Calculated properties

| Crystal | Symmetry | Case | experimental value | Method | Calculated direct gap Eg,dir [eV] |
|---|---|---|---|---|---|
| tetragonal ordered PbSe0.5S0.5 | No. 123 | sheared by +4.5% between the [001] and [110] axes | unstrained PbSe0.5S0.5 (alloy, Fm-3m): band gap = 0.33 eV (300 K) | DFT (r2SCAN) | 0.414 |